DFT-PBEsol predicts that orthorhombic K$_{2}$PtI$_{3}$Br in #38 (remark: without LO-TO splitting) has a top optical phonon of 211 cm-1. MACE-MPA-0 (machine-learned potential) gives tetragonal FePtPdCu in #119 (remark: without LO-TO splitting) a top optical phonon of 219 cm-1. DFT-PBEsol gives orthorhombic Ru$_{6}$Zn$_{5}$P in #71 (remark: without LO-TO splitting) a top optical phonon of 354 cm-1. MACE-MPA-0 (machine-learned potential) gives KAu2PO4 in I-42m (remark: without LO-TO splitting) a top optical phonon of 831 cm-1. MACE-MPA-0 (machine-learned potential) predicts that rhombohedral B$_{7}$NP$_{6}$ in #160 (remark: without LO-TO splitting) has a top optical phonon of 815 cm-1. PET-OMAD-S (machine-learned potential) predicts that rhombohedral KTlPb$_{2}$Br$_{6}$ in #146 (remark: without LO-TO splitting) has a top optical phonon of 145 cm-1. PET-OMat-S (machine-learned potential) predicts that hcp elemental magnesium (ε$_{biax}$ = +3% in the (0001) plane) (remark: without LO-TO splitting) has a top optical phonon of 247 cm-1. Experiment gives unstrained Mg (hcp, P63/mmc) a highest zone-centre phonon of 7.23 THz, or 241 cm⁻¹ (290 K, Γ3+ mode, from force-constant fit to measured phonon data). PET-OMat-S (machine-learned potential) gives rhombohedral Ge$_{4}$SO$_{7}$ in #146 (remark: without LO-TO splitting) a top optical phonon of 657 cm-1. GFN1-xTB (tight binding) predicts that monoclinic Sn$_{3}$Ge$_{7}$Si$_{2}$ in #8 (remark: without LO-TO splitting) has a top optical phonon of 329 cm-1. EAM (force field) gives trigonal Co$_{2}$AgAl$_{3}$ in #156 (remark: without LO-TO splitting) a top optical phonon of 300 cm-1. WC gives rhombohedral TlIn$_{4}$I$_{5}$ in #166 (remark: without LO-TO splitting) a top optical phonon of 105 cm-1. DFT-PBEsol gives rhombohedral MgB$_{2}$GeO$_{6}$ in #148 (remark: without LO-TO splitting) a top optical phonon of 1232 cm-1. SevenNet-0 (machine-learned potential) predicts that orthorhombic copper silver sulfide in #63 (ε$_{biax}$ = -3% in the (001) plane) (remark: without LO-TO splitting) has a top optical phonon of 311 cm-1. HSE06+D3(BJ) gives monoclinic XeC$_{2}$O$_{4}$F$_{2}$ in #12 (P = 1.5 GPa) (remark: without LO-TO splitting) a top optical phonon of 2421 cm-1. DFT-PBEsol predicts that hexagonal zinc monoselenide in #186 (remark: without LO-TO splitting) has a top optical phonon of 245 cm-1. Experiment gives ZnSe (zincblende, F-43m) a highest zone-centre phonon of 207 cm⁻¹ (Raman scattering). SevenNet-l3i5 (machine-learned potential) gives tetragonal Al$_{3}$Ga$_{2}$N$_{5}$ in #119 (remark: without LO-TO splitting) a top optical phonon of 788 cm-1. MACE-MPA-0 (machine-learned potential) gives monoclinic Ba$_{2}$GeO$_{2}$S$_{2}$ in #11 (remark: without LO-TO splitting) a top optical phonon of 663 cm-1. PET-OMat-S (machine-learned potential) predicts that triclinic LiBaYICl$_{5}$ in #1 (remark: without LO-TO splitting) has a top optical phonon of 257 cm-1. SevenNet-0 (machine-learned potential) gives trigonal Ta$_{4}$Hf$_{5}$ in #164 (remark: without LO-TO splitting) a top optical phonon of 110 cm-1. DFT-PBEsol predicts that cubic TaW$_{2}$Ru in #225 (remark: without LO-TO splitting) has a top optical phonon of 194 cm-1. SevenNet-l3i5 (machine-learned potential) predicts that tetragonal Ru$_{4}$Co$_{5}$ in #139 (remark: doubtful: it relaxed to a cell whose proportions differ from the given one's by over 8%; without LO-TO splitting) has a top optical phonon of 292 cm-1. MACE-MPA-0 (machine-learned potential) gives monoclinic VNi$_{5}$ in #12 (remark: without LO-TO splitting) a top optical phonon of 251 cm-1. DFT (LDA) predicts that tetragonal FeCoIn in #107 (remark: without LO-TO splitting) has a top optical phonon of 262 cm-1. hybrid DFT (HSE06) predicts that Au5PbGe in P4/mmm (remark: without LO-TO splitting) has a top optical phonon of 162 cm-1.